Within PBEsol, Pb2S2SeZn (space group C2, no. 5) (remark: doubtful) is found to have a lattice constant b of 4.504 Å.
Within r2SCAN+D3(BJ), AlGaNSb (space group Pmn21, no. 31) (remark: doubtful: the cell's symmetry or starting geometry may have kept it from a lower structure) is found to have a lattice constant b of 9.108 Å, a lattice constant c of 5.238 Å and a density of 5.169 g/cm³.
MgSe4Y2 (space group Ama2, no. 40) was studied in PBEsol (remark: doubtful), where its lattice constant b equals 8.286 Å.
Within r2SCAN, AgC2N3 (space group Cmcm, no. 63) (+2% uniaxial deformation along [001]) is found to have a lattice constant b of 5.983 Å, a lattice constant c of 16.42 Å, a density of 3.343 g/cm³, a mean distance to the nearest neighbour of 1.331 Å, a shortest distance from Ag to its first shell of neighbours of 2.043 Å and a longest distance from Ag to its first shell of neighbours of 2.043 Å.
F4GeNi (space group Pmn21, no. 31) was studied in PBEsol (remark: doubtful), where its lattice constant b equals 5.788 Å and its lattice constant c equals 5.135 Å.
BrH phase III (biaxial ε∥ = -2.4%, (001) plane) was studied in r2SCAN+D3(BJ), where its lattice constant b equals 5.118 Å, its density equals 3.161 g/cm³, its mean distance to the nearest neighbour equals 1.450 Å, its shortest distance from Br to its first shell of neighbours equals 1.450 Å, its longest distance from Br to its first shell of neighbours equals 1.450 Å and its strain normal to the (001) plane equals 1.588 %. When BrH (Cmc21) is measured, a = 6.12, b = 5.44, c = 5.614 Å (diffraction, on the paper's own axes). When unstrained BrH (cubic, Fm-3m) is measured, the density is 2.78 g/cm³ (100 K).
Within rVV10, C52H32N6 (space group P-1) (at 1 GPa) is found to have a lattice constant b of 8.455 Å, a density of 1.437 g/cm³, a mean distance to the nearest neighbour of 1.170 Å, a shortest distance from N to its first shell of neighbours of 1.333 Å and a longest distance from N to its first shell of neighbours of 1.428 Å. In the lab, C52H32N6 (P-1) shows a = 8.654, b = 8.868, c = 14.316 Å (single crystal, 295 K, single-crystal X-ray diffraction, on the paper's own axes).
Within PBEsol, AuCaF5 (space group P-1, no. 2) (remark: doubtful) is found to have a lattice constant b of 5.230 Å.